Computed values

- WHf2Si3C6 [#156], B-on-Si substitution (B_Si) (site 2 of 3), 1/9 substitution: PBEsol average DOS within approximately ±0.4 eV of the Fermi level 0.240 states/eV per atom
- 1T-HfS2 [P-3m1]: LDA electron band mass 0.56 m₀
- M-yttrium orthotantalate [#15], La-on-Y substitution (La_Y), x_La = 12.5%: revPBE0 theoretical largest spacing between adjacent energy levels near the Fermi level 6.554 eV, theoretical energy separation between the highest filled and lowest empty states 6.554 eV [measured: undoped YTaO4 (C2/c): band gap = 5.0 eV (transmittance)]
- Ca5Ge3H [#140], neutral vacancy on the Ge sublattice (V_Ge) (9-fold site), cell size N_atoms = 36: r2SCAN largest atomic shift in the host crystal 0.191 Å
- CoRhNb2 [#123]: r2SCAN average DOS within approximately ±0.2 eV of the Fermi level 0.895 states/eV per atom
- AlIn2As3 [#186], Cd-on-In substitution (Cd_In) (site 1 of 2), 1/16 substitution: SevenNet-0 (machine-learned potential) substitution energy E_sub 0.14 eV
- Ga5In3Se5S3 [#156], neutral vacancy on the Se sublattice (V_Se) (site 1 of 5), 64-atom supercell, elemental reference states: TM (remark: doubtful: it includes the strain energy of another functional's geometry) E_form 3.10 eV
- Hg2Cd3Se5 [#8], neutral interstitial Se (Se_i), 30-atom supercell, elemental reference states: PBEsol E_form 1.37 eV
- AlScN2 [#6], P-on-N substitution (P_N) (site 3 of 6), 1/12 substitution: optB86b-vdW (remark: doubtful: it includes the strain energy of another functional's geometry) substitution energy E_sub 4.43 eV
- Zn7NbSe8 [#8], dopants on nearby sites: PBEsol d_min(Nb–Nb) 3.592 Å
- In2Rh3Mg [#164], (10-10) slab, 11.6-Å-thick slab: r2SCAN average DOS within approximately ±0.2 eV of the Fermi level 0.396 states/eV per atom
- MoV3 [#63], (001) slab, 4.3-Å-thick slab: LDA work function φ 5.10 eV
- MoRu2Co [P-6m2]: PBEsol enthalpy of formation 0.14 eV/atom
- NbCrGaC [P63mc]: SevenNet-l3i5 (machine-learned potential) frequency of the lowest Γ-point optical mode (negative values denote imaginary frequencies) 61.65 cm⁻¹
- Ga4AlPSb4 [Imm2]: optPBE-vdW (remark: doubtful: the gap is so narrow that the bands may be crossed or inverted) theoretical smallest direct gap 0.109 eV
- Al4CS4 [#36]: MACE-MPA-0 (machine-learned potential) enthalpy of formation -0.77 eV/atom
- Zn2BeTe3 [#156]: HSE06 elastic stiffness c44 25.14 GPa, ν_VRH 0.268, speed of sound (longitudinal, polycrystalline) 4.054 km s⁻¹, polycrystalline shear wave velocity 2.284 km s⁻¹, Debye temperature (elastic) 252.9 K
- In6NPAs4 [Pm], neutral As interstitial, 24-atom cell: r2SCAN largest atomic shift in the host crystal 1.014 Å
- LiNbO3-type zinc tin trioxide [#161], P-on-Sn substitution (P_Sn), 1/8 substitution: PBEsol substitution energy E_sub 1.16 eV
- RhRu [#164]: HISS theoretical band gap 0.00 eV
- GaZnTi, slab model of the (11-20) surface, thickness ≈ 8 Å, Pb substituted for the outermost Ga: HSE06 average DOS within approximately ±0.2 eV of the Fermi level 0.352 states/eV per atom
- AlIn5As2Sb4 [#6], neutral vacancy on the In sublattice (V_In) (site 4 of 5), 24-atom supercell, elemental reference states: LDA (remark: doubtful: it includes the strain energy of another functional's geometry) E_form 3.17 eV
- rutile-type molybdenum(IV) oxide, (110) slab, 6.9-Å-thick slab: PBEsol specific surface energy 1.29 J/m^2
- zinc-blende boron monophosphide [#216], Cl-on-P substitution (Cl_P), 1/27 substitution: HSE06 (remark: doubtful: it includes the strain energy of another functional's geometry) substitution energy E_sub 5.52 eV